Computed values

compound  space group  system  theory  theoretical smallest direct gap [eV]  observed
LiSeO4  No. 2  -  N12-SX  5.286  -
RbZn4P3  No. 166  lattice fixed to that of KZn4P3  HSE12  1.498  -
HfSe2 (hafnium diselenide)  No. 166  -  SCAN+rVV10  1.683  HfSe2 (1T, P-3m1): smallest direct gap = 2.02 eV (reflectivity)
Cd6S2SeTe3  Cm  +2% biaxial strain in the (001) plane, other dimensions held  HSE  1.200  -
Pd4Te3SeI8  No. 8  -  HSE06+D3(BJ)  0.740  -
Sn2WMoS8  P3m1  -1% uniaxial strain along [1-100]  HSE06+D3(BJ)  1.254  -
beta-beryllia  -  -  LDA  7.235  BeO (P63mc): band gap = 10.6 eV
CCl2F3I  No. 64  -2.4% [001] uniaxial strain  SOGGA11-X  5.439  -
CdSe (cadmium selenide)  No. 160  -  B3LYP  1.730  CdSe (P63mc): band gap = 1.8 eV (0 K)
BaCaZnP2  No. 36  -  SG4  0.624  -
Ag2GeS3  No. 36  -  HSE  1.939  smallest direct gap = 2.13 eV (powder, UV-vis diffuse reflectance)
α-lead(II) fluoride  No. 62  -  DD-RSH-CAM  7.391  PbF2 (Fm-3m): band gap = 5.84 eV (298 K, reflectance)